Computed values

[DFT (r2SCAN)] Si₅C₃ in #6: DOS near EF (about ±0.2 eV) = 0.121 states/eV per atom
[GFN1-xTB (tight binding)] β-tin Si in I41/amd: DOS near EF (about ±0.2 eV) = 0.524 states/eV per atom, mean Fermi speed = 8.160 10⁵ m/s
[DFT-PBE] NaMgGa2Ge2 in P3m1: DOS near EF (about ±0.2 eV) = 0.277 states/eV per atom
[DFT (r2SCAN)] L12 PtAu3 in Pm-3m, +0.5% uniaxial strain along [111] (remark: doubtful: the k-mesh, or the interpolation on it, may be too coarse): DOS near EF (about ±0.2 eV) = 0.439 states/eV per atom, mean Fermi speed = 7.199 10⁵ m/s
[DFT (r2SCAN)] Fe₅Co₂ in #69, (001) biaxial strain, ε∥ = +2.4%, ε⊥ = 0: DOS near EF (about ±0.2 eV) = 0.430 states/eV per atom, spin polarization near EF = -41.70 %, largest on-site spin moment = 2.737 Bohr magnetons
[DFT-PBEsol] Na₃In in #139, at p = 6 GPa: DOS near EF (about ±0.2 eV) = 0.471 states/eV per atom, mean Fermi speed = 6.390 10⁵ m/s
[DFT (LDA)] IrCo in #194, (0001) biaxial strain, ε∥ = +3.6%, ε⊥ = 0 (remark: not the ground state): DOS near EF (about ±0.2 eV) = 1.571 states/eV per atom, mean Fermi speed = 2.880 10⁵ m/s, spin polarization near EF = -14.18 %, largest on-site spin moment = 1.533 Bohr magnetons
[DFT-PBE] HfSi in Cmmm: DOS near EF (about ±0.2 eV) = 0.473 states/eV per atom
[DFT-PBE] TiHf₂TaSi₄ in #47: DOS near EF (about ±0.2 eV) = 0.521 states/eV per atom
[DFT-PBEsol] YIn3 in Pm-3m, on the lattice of YTl3: DOS near EF (about ±0.2 eV) = 0.472 states/eV per atom, arithmetic mean of the Voigt and Reuss shear moduli = 22.85 GPa, E_VRH = 58.76 GPa, second-order elastic constant C11 = 75.56 GPa, second-order elastic constant C12 = 30.79 GPa, second-order elastic constant C44 = 23.17 GPa
[DFT-PBE] HfMo in #65: DOS near EF (about ±0.2 eV) = 1.055 states/eV per atom, mean Fermi speed = 5.354 10⁵ m/s
[revPBE] NiFe in #221: DOS near EF (about ±0.2 eV) = 1.578 states/eV per atom, spin polarization near EF = -80.94 %, largest on-site spin moment = 2.846 Bohr magnetons [experiment: NiFe (alloy, Fm-3m): ordered moment = 2.6 μB (for Fe, neutron diffuse scattering)]
[DFT-PBEsol] Hf2TiIrSi4 in Pm, -2.25% uniaxial strain along [010]: DOS near EF (about ±0.2 eV) = 0.414 states/eV per atom, E(ε) − E(0) = 3.951 meV/atom, uniaxial stress σ (positive in tension) = -3.603 GPa
[DFT-PBEsol] ordered FeS₀.₅Se₀.₅ in #187: DOS near EF (about ±0.2 eV) = 0.991 states/eV per atom
[DFT-PBEsol] orthorhombic CrB, biaxially strained by +0.8% in the (001) plane: DOS near EF (about ±0.2 eV) = 0.686 states/eV per atom, mean Fermi speed = 3.336 10⁵ m/s, E(ε) − E(0) = 2.143 meV/atom, mean biaxial stress (tension positive) = 5.246 GPa
[DFT-PBEsol] Pb2Hg2SeSTe2 in Pmm2, on the lattice of Cd2Hg2SeSTe2: DOS near EF (about ±0.2 eV) = 0.163 states/eV per atom